Simulation summary

Calculations on Zr4RhFe [I422, #97] with LDA yield a density of states within about 0.4 eV of the Fermi energy of 1.148 states/eV per atom.
With PBEsol, we obtain for Ti6ZnSn [P4/mmm, #123] (superlattice with 1/1 periodicity) a formation enthalpy of -0.23 eV per atom.
With PBEsol, we obtain for Mg3ZnSe2Te2 [Pmm2, #25] a mean atomic volume of 28.4 A^3/atom.
With r2SCAN, we obtain for eta-AuSn4 [Ccce, #68] a mean atomic volume of 25.5 A^3/atom. Measurements on AuSn4 (Aea2) find a volume of 24.84 Å³/atom (diffraction).
Calculations on CrHfCN [I-4m2, #119] (superlattice with 1/1 periodicity) with GAM yield a calculated band gap E_g of 0.00 eV.
With LDA, we obtain for TaPtSe4 [P-3m1, #164] (superlattice with 1/1 periodicity) a density of states within about 0.4 eV of the Fermi energy of 0.358 states/eV per atom.
Calculations on Rh3Mg2In [P4/mmm, #123] with r2SCAN yield a unit-cell parameter a of 3.138 Å, a unit-cell parameter c of 9.343 Å, a density of 8.522 g/cm³, an average nearest-neighbour interatomic distance of 2.703 Å and an average distance from Rh to its 8 nearest neighbors of 2.711 Å.
With RPA@r2SCAN, we obtain for YSiGe [I-4m2, #119] (superlattice with 1/1 periodicity) a formation enthalpy of -0.51 eV per atom.
Calculations on AuO [C2/m, #12] with TASK yield an onset energy of strong light absorption (abs. coeff. 10/μm) of 0.829 eV, a reflectance at 589 nm of 35.75 %, a real part of the complex refractive index at 589 nm of 3.475, a k at 589 nm of 1.268, a real part of the complex refractive index at 193 nm of 1.929 and a k at 193 nm of 1.380.
Calculations on LiYCu2P2 [P-3m1, #164] with AM05 yield a formation enthalpy of -0.84 eV per atom.
With r2SCAN, we obtain for Ni2AlB2 [Cmmm, #65] a formation enthalpy of -0.24 eV per atom.
Calculations on AgGaSe2 (silver gallium selenide) [P-4m2, #115] with LDA yield a bulk modulus of 67 GPa. When AgGaSe2 (chalcopyrite, I-42d) is measured, the bulk modulus is 54.8 GPa.
Calculations on AcHClI [R3m, #160] with rVV10 yield a G_VRH of 15.26 GPa, a Young's modulus E in the Hill approximation of 38.39 GPa, an elastic stiffness c11 of 73.33 GPa, an elastic stiffness c12 of 20.11 GPa, an elastic stiffness c13 of 13.63 GPa and an elastic stiffness c33 of 26.82 GPa.
Calculations on Y4PdAuPb2 [Pm] (1 + 1 superlattice) with AM05 yield a density of states within about 0.4 eV of the Fermi energy of 0.669 states/eV per atom.
With evGW0@PBEsol, we obtain for Na2Cu2BrClI2 [P3m1, #156] (superlattice with 1/1 periodicity) a calculated band gap E_g of 2.90 eV.
With SevenNet-l3i5 (machine-learned potential), we obtain for MoWPt4Co2 [C2/m, #12] (superlattice with 2/2 periodicity) a formation enthalpy of -0.26 eV per atom.